{"compound": "BaHSeBr", "space_group": "P6_3mc", "method": "N12", "heat of formation [eV per atom]": -1.24}
{"compound": "PbZnSe2", "space_group": "I-42d", "method": "optB86b-vdW", "cell volume per atom [A^3/atom]": 26.1}
{"compound": "Na2MnSnO4", "space_group": "P2/m", "system": "alternating spin-up and spin-down (001) planes", "method": "DFT (PBEsol)", "calculated bandgap energy [eV]": 0.00}
{"compound": "TaNbN2", "space_group": "P-3m1", "method": "MACE-MPA-0 (machine-learned potential)", "bulk modulus [GPa]": 406}
{"compound": "MgCdZn2S4", "space_group": "I-42m", "method": "HSE06 hybrid DFT", "calculated min. direct gap [eV]": 3.192, "directional harmonic mean hole mass ⟨1/mh*⟩⁻¹ [mₑ]": 0.476}
{"compound": "Cu5FCl4", "space_group": "I4/mmm", "method": "GFN1-xTB (tight binding)", "CBM effective mass [mₑ]": 0.41}
{"compound": "Co3CuSe4S4", "space_group": "C2/m", "method": "PBEsol+DMFT", "largest persistent d-electron local moment in the paramagnet [Bohr magnetons]": 0.219, "instantaneous d-shell moment (maximum over sites) [Bohr magnetons]": 1.371, "quasiparticle mass enhancement": 1.184}
{"compound": "Co2AlSn2", "space_group": "P-3m1", "method": "MACE-MPA-0 (machine-learned potential)", "bulk modulus [GPa]": 131}
{"compound": "TaC (tantalum carbide)", "space_group": "P-62m", "method": "MACE-MPA-0 (machine-learned potential)", "cell volume per atom [A^3/atom]": 12.2, "observed": "TaC (Fm-3m): volume 11.04 Å³/atom (diffraction)"}
{"compound": "SnMo2S5Te", "space_group": "P3m1", "method": "rMS-RPBEl", "remark": "doubtful: it includes the strain energy of another functional's geometry", "heat of formation [eV per atom]": -0.32}
{"compound": "CoCu", "space_group": "P-3m1", "system": "pressure: 15 GPa", "method": "DFT (PBEsol)", "net magnetization [μB/atom]": 0.75}
{"compound": "Nb3Al (triniobium aluminide)", "space_group": "P4/mmm", "method": "DFT (PBEsol)", "electronic DOS in a window of about ±0.2 eV centered on the Fermi energy [states/eV per atom]": 0.642, "G_VRH [GPa]": 64.09, "VRH-averaged elastic modulus E [GPa]": 170.6, "elastic stiffness constant C11 [GPa]": 242.1, "elastic stiffness constant C12 [GPa]": 143.4, "elastic stiffness constant C13 [GPa]": 121.1}
{"compound": "Pt3ZrTeSe7", "space_group": "P3m1", "system": "at 1.5 GPa", "method": "GFN1-xTB (tight binding)", "remark": "doubtful: it relaxed to a cell whose proportions differ from the given one's by over 8%", "calculated bandgap energy [eV]": 0.00}
{"compound": "La2PdAs2", "space_group": "P6_3/mmc", "method": "r2SCAN meta-GGA", "a-axis lattice constant [angstrom]": 4.399, "c [angstrom]": 15.15, "theoretical density [g/cm³]": 6.986, "average nearest-neighbor distance [angstrom]": 2.880, "shortest Pd–neighbor distance in the first coordination shell [angstrom]": 2.540, "maximum distance from Pd to its first-shell neighbors [angstrom]": 2.540}
{"compound": "C6H16Al2Cl4N2", "space_group": "P-1", "system": "pressure: 1 GPa", "method": "PET-OMAD-S+D3(BJ) (machine-learned potential)", "remark": "without LO-TO splitting", "ω_max(Γ) [cm^-1]": 3057}
{"compound": "NaLiZnTe2", "space_group": "P3m1", "method": "DFT (PBEsol)", "Debye characteristic temperature from elastic data [K]": 200.5}
{"compound": "Co3Fe3Cu2", "space_group": "Cmmm", "method": "HSE12s", "remark": "doubtful: the cell isn't fully relaxed", "cell volume per atom [A^3/atom]": 12.9}
{"compound": "ZrIr2Co", "space_group": "P4/mmm", "method": "PET-OMat-S (machine-learned potential)", "bulk modulus [GPa]": 235}
{"compound": "Pb2Zn4SSe5", "space_group": "P3m1", "method": "r2SCAN meta-GGA", "directional harmonic mean hole mass ⟨1/mh*⟩⁻¹ [mₑ]": 1.222}
{"compound": "C6H3Cl3", "space_group": "C2/c", "method": "r²SCAN+D3(BJ)+SOC", "CBM effective mass [mₑ]": 3.59}
{"compound": "Sr2SiGeH12", "space_group": "R-3m", "system": "ε_biax = +2.4% in the (0001) plane", "method": "HSE06 hybrid DFT", "cell volume per atom [A^3/atom]": 10.5}
{"compound": "SrAsF", "space_group": "Cmcm", "system": "at the lattice parameters of BaAsF", "method": "HSE06 hybrid DFT", "calculated bandgap energy [eV]": 0.00}
{"compound": "Ir2Al3", "space_group": "I4/mmm", "system": "at the lattice parameters of Co2Al3", "method": "TM", "electronic DOS in a window of about ±0.2 eV centered on the Fermi energy [states/eV per atom]": 0.566}
{"compound": "Co5Si6", "space_group": "Immm", "method": "HSEsol", "electronic DOS in a window of about ±0.4 eV centered on the Fermi energy [states/eV per atom]": 0.127, "near-EF spin polarization [%]": 36.51, "highest spin moment of any atom [Bohr magnetons]": 1.199}